Benchmark for Ba5Si3 (P4/ncc)

Volume. In the lab it is 36.84 Å³/atom (298 K, diffraction). Calculations give 37.51 Å³/atom with DFT-r2SCAN.

Lattice constant c. Measurements give 16.45 Å (298 K, diffraction) and 16.535 Å (diffraction). Calculations give 16.53 Å with DFT-r2SCAN and 16.69 Å with DFT-PBE.

Lattice constant a. In the lab it is 8.436 Å (diffraction) and 8.465 Å (298 K, diffraction). Calculations give 8.512 Å with DFT-PBE and 8.523 Å with DFT-r2SCAN.

Formation energy. In the lab it is -339 kJ/mol, or -0.439 eV per atom (formation enthalpy, give or take 0.054, by Knudsen effusion) and -339.2 kJ/mol, or -0.4394 eV/atom (formation enthalpy, powder, Knudsen effusion vapour pressures). Calculations give -0.46 eV/atom with DFT-r2SCAN, -0.338 eV/atom with MACE-MPA-0 (machine-learned potential), -0.396 eV/atom with DFT-PBEsol, -0.331 eV/atom with DFT-PBE and -0.423 eV/atom with SevenNet-0 (machine-learned potential).